First-principles data

- NiAl3 (space group Pmmm), -0.8% biaxial strain in the (010) plane: PET-OMAD-S (machine-learned potential) volume 13.6 Å³/atom
- SrPdP (space group No. 194): MACE-MPA-0 (machine-learned potential) volume 22.2 Å³/atom
- CdSnSTe (space group No. 119): AM05 volume 25.6 Å³/atom
- PtIrNi2Al4 (space group No. 25): BLYP volume 13.9 Å³/atom
- Ga8TeSe4S3 (space group No. 156), -0.8% (0001) biaxial strain: PET-OMAD-S+D3(BJ) (machine-learned potential) volume 22.2 Å³/atom
- WMo2S2Se4 (space group Cm), -3.6% biaxial strain in the (001) plane: r²SCAN+D3(BJ) volume 18.7 Å³/atom
- Al2CS (space group I-42d): MS2 volume 15.2 Å³/atom
- A15 Nb3Al (space group Pm-3n), at 4.5 GPa: DFT (PBEsol) volume 16.6 Å³/atom
- CsTlNaYCl6 (space group F-43m): PET-OMAD-S (machine-learned potential) volume 29.4 Å³/atom
- TiNi6Si (space group P4/mmm): r2SCAN meta-GGA volume 10.9 Å³/atom
- BN (space group Fmm2): rev-vdW-DF2 volume 8.9 Å³/atom; vs measured: BN (F-43m): volume 5.91 Å³/atom (diffraction)
- Ti4IrNi3 (space group No. 166), +1.6% (0001) biaxial strain: r²SCAN+rVV10 volume 13.8 Å³/atom